{"formula": "wolframite-type ScNbO4", "sg": "P2/c", "case": "+1% uniaxial deformation along [001]", "xc": "PBEsol", "lowest optical phonon at the zone centre (negative if imaginary) [cm⁻¹]": 134.9, "mean electronic relative permittivity": 5.481, "long-wavelength refractive index (mean over directions)": 2.341}
{"formula": "Be4ZrTi", "sg": "Immm", "case": "biaxially strained by -1% in the (001) plane", "xc": "PBEsol", "lowest optical phonon at the zone centre (negative if imaginary) [cm⁻¹]": 90.80}
{"formula": "Hf3SnO8", "sg": "I-42m", "xc": "PET-OMAD-S (machine-learned potential)", "lowest optical phonon at the zone centre (negative if imaginary) [cm⁻¹]": 32.09}
{"formula": "tetragonal FeSi2", "xc": "PBEsol", "lowest optical phonon at the zone centre (negative if imaginary) [cm⁻¹]": 229.7}
{"formula": "VNbP2", "sg": "P-3m1", "xc": "r2SCAN", "lowest optical phonon at the zone centre (negative if imaginary) [cm⁻¹]": 224.7, "resistivity from phonons at 300 K (in the basal plane) [μΩ cm]": 34.24, "resistivity from phonons at 300 K (along c) [μΩ cm]": 30.01, "electron-phonon coupling constant λ": 0.310, "electrons' mean free path at 300 K [nm]": 5.198}
{"formula": "α-SnS", "sg": "Pnma", "case": "-1% uniaxial deformation along [001]", "xc": "PBEsol", "remark": "doubtful: it relaxed to a cell whose proportions differ from the given one's by over 8%", "lowest optical phonon at the zone centre (negative if imaginary) [cm⁻¹]": 36.25, "mean lattice thermal conductivity at 300 K [W/(m K)]": 1.987, "mean lattice thermal conductivity at 300 K with a single isotope of each element [W/(m K)]": 2.014, "observed": "unstrained SnS (Pnma): thermal conductivity = 1.918 W/(m K) (polycrystal, 99% dense, 323 K, total conductivity from thermal diffusivity)"}
{"formula": "Pb3MgSe2Te2", "sg": "R3m", "xc": "GFN1-xTB (tight binding)", "lowest optical phonon at the zone centre (negative if imaginary) [cm⁻¹]": 48.09}
{"formula": "chalcopyrite CuGaTe2", "sg": "I-42d", "case": "-3% uniaxial deformation along [110]", "xc": "MACE-MPA-0+D3(BJ) (machine-learned potential)", "lowest optical phonon at the zone centre (negative if imaginary) [cm⁻¹]": 55.63}
{"formula": "CaAuCu4", "sg": "F-43m", "xc": "PBEsol", "lowest optical phonon at the zone centre (negative if imaginary) [cm⁻¹]": 79.05, "electron-phonon coupling constant λ": 0.273, "electrons' mean free path at 300 K [nm]": 11.80}
{"formula": "AgCd2GaSe4", "sg": "I-42m", "xc": "PBEsol", "lowest optical phonon at the zone centre (negative if imaginary) [cm⁻¹]": 32.80, "mean lattice thermal conductivity at 300 K [W/(m K)]": 2.432, "lattice thermal conductivity across the c axis at 300 K [W/(m K)]": 2.447, "lattice thermal conductivity along the c axis at 300 K [W/(m K)]": 2.401, "mean lattice thermal conductivity at 300 K with a single isotope of each element [W/(m K)]": 2.447}
{"formula": "In2BiSbSe4", "sg": "P2/m", "case": "biaxially strained by +0.8% in the (001) plane", "xc": "PBEsol", "lowest optical phonon at the zone centre (negative if imaginary) [cm⁻¹]": 38.20}
{"formula": "LaYIr2B2N2", "sg": "P4mm", "xc": "PET-OMat-S (machine-learned potential)", "lowest optical phonon at the zone centre (negative if imaginary) [cm⁻¹]": 87.53}